First-principles data

| Crystal | Space group | Functional | Remark | Result | lab value |
|---|---|---|---|---|---|
| CoCs$_2$O$_3$ | Cmcm | r²SCAN | - | largest site-resolved magnetic moment 2.75 μB; volume magnetization μ$_{0M}$ 0.00 T; E(lowest non-FM order) − E(FM) -361 meV per magnetic atom | - |
| Mo$_2$HfO$_5$ | C2/m | r²SCAN | the magnetic order is undecided | largest site-resolved magnetic moment 0.43 μB; volume magnetization μ$_{0M}$ 0.07 T; magnitude of the spin polarisation of the Fermi-level density of states 58 %; E(lowest non-FM order) − E(FM) -2 meV per magnetic atom | - |
| ReK$_2$Cl$_2$F$_4$ | P2$_1$ | r²SCAN | - | largest site-resolved magnetic moment 1.42 μB; volume magnetization μ$_{0M}$ 0.00 T; E(lowest non-FM order) − E(FM) -1 meV per magnetic atom | - |
| FeMn$_3$Ge$_3$ | C2/m | r²SCAN | - | largest site-resolved magnetic moment 3.47 μB; volume magnetization μ$_{0M}$ 1.27 T; magnitude of the spin polarisation of the Fermi-level density of states 0.00 %; E(lowest non-FM order) − E(FM) 8 meV per magnetic atom | - |
| Ni$_2$Mn$_5$VTi$_2$Zr$_2$ | Cm | r²SCAN | - | largest site-resolved magnetic moment 3.22 μB; volume magnetization μ$_{0M}$ 0.60 T; magnitude of the spin polarisation of the Fermi-level density of states 29 % | - |
| CrFeO$_3$ | R3c | r2SCAN+U | - | largest site-resolved magnetic moment 3.89 μB; volume magnetization μ$_{0M}$ 0.00 T; E(lowest non-FM order) − E(FM) -140 meV per magnetic atom | - |
| SrMnTiN3 | C2/m | r²SCAN | - | largest site-resolved magnetic moment 3.07 μB; volume magnetization μ$_{0M}$ 0.00 T; E(lowest non-FM order) − E(FM) -80.8 meV per magnetic atom | - |
| W$_6$Co$_7$NiTl$_3$Na$_9$O$_{32}$ | P1 | r2SCAN+U | - | largest site-resolved magnetic moment 2.46 μB; volume magnetization μ$_{0M}$ 0.00 T; E(lowest non-FM order) − E(FM) -68 meV per magnetic atom | - |
| Ni$_2$NdSbO$_6$ | Pnma | r2SCAN+U+rVV10 | 4f moments left out | largest site-resolved magnetic moment 1.67 μB; volume magnetization μ$_{0M}$ 0.00 T; E(lowest non-FM order) − E(FM) -8 meV per magnetic atom | - |
| CrCsAs | P4/nmm | r²SCAN | - | largest site-resolved magnetic moment 3.39 μB; volume magnetization μ$_{0M}$ 0.00 T; magnitude of the spin polarisation of the Fermi-level density of states 0.00 %; E(lowest non-FM order) − E(FM) -5 meV per magnetic atom | - |
| Cr$_2$Ge$_3$O$_9$ | C2/c | r²SCAN | - | largest site-resolved magnetic moment 2.29 μB; volume magnetization μ$_{0M}$ 0.00 T; E(lowest non-FM order) − E(FM) -47 meV per magnetic atom | - |
| Li2CuFeRh4O9 | P-6m2 | r2SCAN+U | the magnetic order is undecided | largest site-resolved magnetic moment 3.62 μB; volume magnetization μ$_{0M}$ 0.00 T | - |
| FeLa$_2$Te$_4$ | Immm | r2SCAN+rVV10 | - | largest site-resolved magnetic moment 2.88 μB; magnitude of the spin polarisation of the Fermi-level density of states 26 % | - |
| ZnPt$_2$Co | P4/mmm | r²SCAN | - | largest site-resolved magnetic moment 2.24 μB; volume magnetization μ$_{0M}$ 0.53 T; magnitude of the spin polarisation of the Fermi-level density of states 44 %; E(lowest non-FM order) − E(FM) 30 meV per magnetic atom | - |
| SnFeMn$_2$ | P4/mmm | r²SCAN | - | largest site-resolved magnetic moment 3.69 μB; volume magnetization μ$_{0M}$ 0.00 T; magnitude of the spin polarisation of the Fermi-level density of states 0.00 %; E(lowest non-FM order) − E(FM) -33 meV per magnetic atom | SnFeMn2 (alloy, P63/mmc): saturation moment per atom 1.045 μB (5 K, neutron powder diffraction) |
| TiMnTe$_2$ | Pbcn | r2SCAN+rVV10 | - | largest site-resolved magnetic moment 4.30 μB; volume magnetization μ$_{0M}$ 0.00 T; magnitude of the spin polarisation of the Fermi-level density of states 0.00 %; E(lowest non-FM order) − E(FM) -99 meV per magnetic atom | - |
| Cu$_2$V$_2$La | P3m1 | r²SCAN | - | largest site-resolved magnetic moment 1.75 μB; volume magnetization μ$_{0M}$ 0.00 T; magnitude of the spin polarisation of the Fermi-level density of states 0.00 % | - |
| CoMnP | Pnma | r²SCAN | - | largest site-resolved magnetic moment 3.15 μB; magnitude of the spin polarisation of the Fermi-level density of states 48 %; E(lowest non-FM order) − E(FM) 49 meV per magnetic atom | - |
| PdCr$_4$ | I4/m | optB86b-vdW | - | largest site-resolved magnetic moment 1.55 μB; volume magnetization μ$_{0M}$ 0.00 T; magnitude of the spin polarisation of the Fermi-level density of states 0.00 %; E(lowest non-FM order) − E(FM) -45 meV per magnetic atom | - |
| MnCu4C2S2 | P1 | r2SCAN+rVV10 | - | largest site-resolved magnetic moment 4.22 μB; E(lowest non-FM order) − E(FM) -138 meV per magnetic atom | - |
| RuCrSbO$_7$ | Cmcm | r2SCAN+U+rVV10 | - | largest site-resolved magnetic moment 1.96 μB; volume magnetization μ$_{0M}$ 0.00 T; E(lowest non-FM order) − E(FM) -126 meV per magnetic atom | - |
| HfCo$_2$ZnO$_6$ | P2$_1$ | r2SCAN+U | - | largest site-resolved magnetic moment 1.83 μB; volume magnetization μ$_{0M}$ 0.00 T | - |
| ScMoB$_2$O$_6$ | C2/c | r²SCAN | - | largest site-resolved magnetic moment 1.76 μB; volume magnetization μ$_{0M}$ 0.00 T; E(lowest non-FM order) − E(FM) -18 meV per magnetic atom | - |
| NiCo$_3$Fe$_4$ | Im$\bar{3}$m | PBEsol | - | largest site-resolved magnetic moment 2.68 μB; volume magnetization μ$_{0M}$ 2.21 T; magnitude of the spin polarisation of the Fermi-level density of states 74 %; E(lowest non-FM order) − E(FM) 119 meV per magnetic atom | - |